Calculated properties

compound & symmetry & expt. & theory & remark & result \\
\hline
ordered ZnSi$_{0.25}$Ge$_{0.75}$O$_{3}$ & No. 2 & - & DFT-PBEsol & - & one-third of the trace of the high-frequency dielectric tensor 4.639; isotropically averaged refractive index n(λ → ∞) 2.154 \\
Ba2CPNBr2 & Cm & - & DFT-PBEsol & - & one-third of the trace of the high-frequency dielectric tensor 3.951; isotropically averaged refractive index n(λ → ∞) 1.988 \\
ZnGeWO$_{6}$ & No. 163 & - & DFT-PBEsol & - & one-third of the trace of the high-frequency dielectric tensor 6.006; isotropically averaged refractive index n(λ → ∞) 2.451; Δn (n$_{e}$ − n$_{o}$) -0.044 \\
TaCa$_{3}$N$_{3}$ & No. 63 & - & N12 & doubtful & one-third of the trace of the high-frequency dielectric tensor 15.54; isotropically averaged refractive index n(λ → ∞) 3.942 \\
Zn$_{12}$SbAs$_{7}$O$_{24}$ & No. 1 & - & DFT-PBEsol & - & one-third of the trace of the high-frequency dielectric tensor 3.545; isotropically averaged refractive index n(λ → ∞) 1.883 \\
ordered Zn$_{0.25}$Cd$_{0.75}$O$_{2}$ & No. 148 & - & DFT-PBEsol & - & one-third of the trace of the high-frequency dielectric tensor 4.513; isotropically averaged refractive index n(λ → ∞) 2.124 \\
AgTaN2 & I-42d & - & DFT-PBEsol & - & one-third of the trace of the high-frequency dielectric tensor 8.981; isotropically averaged refractive index n(λ → ∞) 2.997 \\
Zn$_{2}$Sr$_{4}$N$_{2}$AsP & No. 6 & - & DFT-PBEsol & doubtful & one-third of the trace of the high-frequency dielectric tensor 9.045; isotropically averaged refractive index n(λ → ∞) 3.007 \\
CaSrCsO$_{6}$I & No. 146 & - & HLE16 & - & one-third of the trace of the high-frequency dielectric tensor 2.793; isotropically averaged refractive index n(λ → ∞) 1.671; Δn (n$_{e}$ − n$_{o}$) -0.037 \\
KCuTe & P-6m2 & - & HLE16 & - & one-third of the trace of the high-frequency dielectric tensor 4.733; isotropically averaged refractive index n(λ → ∞) 2.175 \\
Al$_{6}$SbPAs$_{4}$ & No. 8 & - & DFT-PBEsol & - & one-third of the trace of the high-frequency dielectric tensor 9.880; isotropically averaged refractive index n(λ → ∞) 3.143 \\
MgWO4 & I41/a & MgWO4 (P2/c): refractive index = 1.988 (at 633 nm, least principal value, prism coupler) & DFT-PBEsol & - & one-third of the trace of the high-frequency dielectric tensor 4.434; isotropically averaged refractive index n(λ → ∞) 2.106; Δn (n$_{e}$ − n$_{o}$) 0.036 \\
AlMg$_{2}$NaSe$_{4}$ & No. 121 & - & SOGGA & - & one-third of the trace of the high-frequency dielectric tensor 4.768; isotropically averaged refractive index n(λ → ∞) 2.183; Δn (n$_{e}$ − n$_{o}$) 0.032 \\
Ga$_{2}$MgS$_{2}$Te$_{2}$ & No. 1 & - & DFT-PBEsol & - & one-third of the trace of the high-frequency dielectric tensor 7.371; isotropically averaged refractive index n(λ → ∞) 2.715 \\
TaAu$_{3}$Se$_{2}$S$_{2}$ & No. 35 & - & EV93 & - & one-third of the trace of the high-frequency dielectric tensor 6.750; isotropically averaged refractive index n(λ → ∞) 2.598 \\
Ga$_{5}$InP$_{6}$ & No. 25 & - & DFT-PBEsol & - & one-third of the trace of the high-frequency dielectric tensor 10.82; isotropically averaged refractive index n(λ → ∞) 3.289 \\
BiAs$_{3}$S$_{6}$ & No. 11 & - & N12 & doubtful & one-third of the trace of the high-frequency dielectric tensor 12.20; isotropically averaged refractive index n(λ → ∞) 3.493 \\
Ca$_{2}$SrBaSb$_{2}$O & No. 44 & - & DFT-PBEsol & doubtful: two programs disagree under PBEsol & one-third of the trace of the high-frequency dielectric tensor 9.351; isotropically averaged refractive index n(λ → ∞) 3.058 \\
AuAgN$_{2}$O$_{6}$ & No. 3 & - & DFT-PBEsol & - & one-third of the trace of the high-frequency dielectric tensor 4.653; isotropically averaged refractive index n(λ → ∞) 2.157 \\
HfTi3Ni4Si4 & P-43m & - & DFT-PBEsol & doubtful & one-third of the trace of the high-frequency dielectric tensor 21.08; isotropically averaged refractive index n(λ → ∞) 4.591 \\
Ag$_{2}$BeGeS$_{4}$ & No. 82 & - & DFT-PBEsol & - & one-third of the trace of the high-frequency dielectric tensor 7.847; isotropically averaged refractive index n(λ → ∞) 2.801 \\
OsRb$_{2}$O$_{4}$ & No. 121 & - & DFT-PBEsol & - & one-third of the trace of the high-frequency dielectric tensor 2.496; isotropically averaged refractive index n(λ → ∞) 1.580 \\
CsRbH2Br3Cl & C2 & - & DFT-PBEsol & - & one-third of the trace of the high-frequency dielectric tensor 2.793; isotropically averaged refractive index n(λ → ∞) 1.671 \\
ordered In$_{0.5}$Al$_{0.5}$P & No. 8 & In0.5Al0.5P (alloy, F-43m): refractive index = 2.9251 (film, at 1735.21 nm, spectroscopic ellipsometry at 1.735 µm) & DFT (r2SCAN) & - & one-third of the trace of the high-frequency dielectric tensor 8.345; isotropically averaged refractive index n(λ → ∞) 2.889 \\